Within r2SCAN+rVV10, NiCuH in P4/mmm is found to have a volume of 7.9 Å³/atom. orthorhombic Ac-Ru-In compound Ac<sub>2</sub>RuIn in Pmmn was studied in r²SCAN, where its volume equals 31.2 Å³/atom. Within r2SCAN+rVV10, tetragonal PbThSi<sub>2</sub>O<sub>8</sub> in I-4m2 is found to have a volume of 12.7 Å³/atom. Within r2SCAN+rVV10, iodargyrite (silver iodide) is found to have a volume of 34.6 Å³/atom. As measured, it has a volume of 34.03 Å³/atom (diffraction). Within r²SCAN, beta-lead fluoride is found to have a volume of 17.3 Å³/atom. In experiments on PbF2 (Fm-3m), the volume is 18.02 Å³/atom (diffraction). orthorhombic Cs<sub>2</sub>Zn<sub>5</sub>O<sub>6</sub> (cesium zinc oxide) in F222 was studied in r2SCAN+rVV10, where its volume equals 18.1 Å³/atom. Within r2SCAN+rVV10, cubic Na<sub>3</sub>TaTe<sub>4</sub> (sodium tantalum telluride) in I-43m is found to have a volume of 31.6 Å³/atom. orthorhombic ordered Ba<sub>0.5</sub>Sr<sub>0.5</sub>Cu<sub>2</sub>Se<sub>2</sub> in Pmn2<sub>1</sub> was studied in r2SCAN+rVV10, where its volume equals 20.7 Å³/atom.